First-principles data

Formula & Symmetry & System & Functional & Remark & Result & measured \\
\hline
Hf3Pt & Pm-3n & - & r2SCAN+rVV10 & - & density of states within about 0.2 eV of the Fermi energy 1.056 states/eV per atom & - \\
Hf₂Sn₃Se₁₀ & C2/m, #12 & under biaxial strain of +0.75% in the (001) plane & HSE06+D3(BJ) & - & theoretical E_gap 0.5 eV & - \\
Sn₃Cd₂S₅ & R3m, #160 & - & EV93 & - & theoretical E_gap 1.1 eV & - \\
YNiAl₃ & Pnma, #62 & ε_[010] = +1.5%, uniaxial & DFT (r2SCAN) & - & density of states within about 0.4 eV of the Fermi energy 0.419 states/eV per atom; ΔE vs. the undeformed cell 2.089 meV atom⁻¹; uniaxial stress (tension positive) 2.524 GPa & - \\
C₁₄H₄S₁₂ & P1̄, #2 & external pressure of 6 GPa & PET-OMat-S+D3(BJ) (machine-learned potential) & - & cell volume per atom 12 Å³/atom & C14H4S12 (P-1) at ambient pressure: volume 15.67 Å³/atom (292 K, diffraction) \\
SnPt₂Se₆ & C2/m, #12 & ε_[010] = -1%, uniaxial & r2SCAN+D3(BJ) & - & hole conductivity effective mass (directional harmonic mean) 0.489 m₀; ΔE vs. the undeformed cell 0.939 meV atom⁻¹; uniaxial stress (tension positive) -1.284 GPa & - \\
TaMnGaC & P6̄m2, #187 & - & DFT (r2SCAN) & doubtful & cell volume per atom 13 Å³/atom & - \\
ordered Hf₀.₇₅Zr₀.₂₅Fe & I4/mmm, #139 & I4/mmm-ordered, unlike-pair fraction 50% & DFT (PBEsol) & doubtful: two programs disagree under PBEsol & ΔHf -0.3 eV/atom & - \\
Co₃Cu₂AgSb₆ & R3̄, #148 & at the lattice parameters of Co₃AgPd₂Sb₆ & DFT (PBEsol) & - & density of states within about 0.4 eV of the Fermi energy 0.626 states/eV per atom & - \\
MnCdGe₂As₄ & I4̄, #82 & - & DFT (LDA) & - & density of states within about 0.2 eV of the Fermi energy 0.170 states/eV per atom; spin polarisation in the vicinity of the Fermi level -29.89 %; max. atomic spin moment ms 3.933 μ_B & - \\
In4GaP4Bi & R3m & -3% biaxial strain in the (0001) plane & DFT (PBEsol) & - & theoretical E_gap 0.0 eV & - \\
TiMo₂Pt₂Al₄ & C222, #21 & external pressure of 4 GPa & HSE12s+SOC & - & density of states within about 0.2 eV of the Fermi energy 0.637 states/eV per atom & - \\
Hf2ZrSiO8 & Pm & - & DFT (PBEsol) & - & cell volume per atom 18 Å³/atom & - \\
In8GaSi & P1 & - & GAM & - & density of states within about 0.2 eV of the Fermi energy 0.444 states/eV per atom & - \\
LiRuO3 & R3c & - & AM05 & doubtful: it includes the strain energy of another functional's geometry & ΔHf -1.4 eV/atom & - \\
Ga4Si2TeSe & I-4 & - & PET-MAD-S 1.6 (machine-learned potential) & - & cell volume per atom 24 Å³/atom & - \\
Ti₃Mn₂Pd & P4/mmm, #123 & - & OFR2 & - & density of states within about 0.2 eV of the Fermi energy 0.376 states/eV per atom & - \\
AuMnO₂ & R3̄m, #166 & - & PBEsol+SOC & - & density of states within about 0.2 eV of the Fermi energy 0.460 states/eV per atom; max. atomic spin moment ms 3.719 μ_B; maximum absolute m_orb over all atomic sites 0.003 μ_B & - \\
Nb3V & Cmcm & -3% uniaxial strain along [001] & DFT (r2SCAN) & - & density of states within about 0.2 eV of the Fermi energy 1.482 states/eV per atom; ΔE vs. the undeformed cell 6.873 meV atom⁻¹; uniaxial stress (tension positive) -3.950 GPa & - \\
SbS₂ & Pa3̄, #205 & - & DFT (LDA) & - & density of states within about 0.4 eV of the Fermi energy 0.705 states/eV per atom & - \\
FePtNi₄ & Cmmm, #65 & +4.5% (100) biaxial strain, out-of-plane dimension fixed & DFT (PBEsol) & - & magnetic moment 1.0 μB per atom & - \\
PbMnMgF₆ & P312, #149 & - & hybrid DFT (HSE06) & - & max. atomic spin moment ms 4.637 μ_B & - \\
Zn5Ir6Al & Immm & -1% uniaxial strain along [100] & DFT (PBEsol) & - & density of states within about 0.4 eV of the Fermi energy 0.724 states/eV per atom; ΔE vs. the undeformed cell 1.143 meV atom⁻¹; uniaxial stress (tension positive) -2.719 GPa & - \\
MgCdAgInS₄ & Cm, #8 & applied [001]–[010] shear of +5.4% & hybrid DFT (HSE06) & - & theoretical E_gap 1.5 eV & - \\